Calculated properties

1. FePt4Zn (P4/mmm): DFT (LDA) (remark: without LO-TO splitting) highest-frequency Γ mode without LO–TO splitting 267 1/cm
2. CS2 (P4_2/mnm), at 2 GPa: HSE06+D3 (remark: without LO-TO splitting) highest-frequency Γ mode without LO–TO splitting 1550 1/cm [measured: CS2 (Cmce) at ambient pressure: highest zone-centre phonon 1530 cm⁻¹ (ATR infrared)]
3. Ag15P4S16Cl3 (I-43d), (110) plane strained biaxially by +1.5%: DFT (PBEsol) (remark: without LO-TO splitting) highest-frequency Γ mode without LO–TO splitting 533 1/cm
4. NiCuIn2 (P-6m2): DFT (PBEsol) (remark: without LO-TO splitting) highest-frequency Γ mode without LO–TO splitting 224 1/cm
5. Hf3Ni4 (I4/mmm): DFT (PBEsol) (remark: without LO-TO splitting) highest-frequency Γ mode without LO–TO splitting 209 1/cm
6. C13H16Ru (P-1), at 2 GPa: HSE06+D3(BJ) (remark: without LO-TO splitting) highest-frequency Γ mode without LO–TO splitting 3256 1/cm
7. BaAuP (I-4m2): DFT (PBEsol) (remark: without LO-TO splitting) highest-frequency Γ mode without LO–TO splitting 294 1/cm
8. YBa2Ag3O6 (P4/mmm): MACE-MPA-0 (machine-learned potential) (remark: without LO-TO splitting) highest-frequency Γ mode without LO–TO splitting 635 1/cm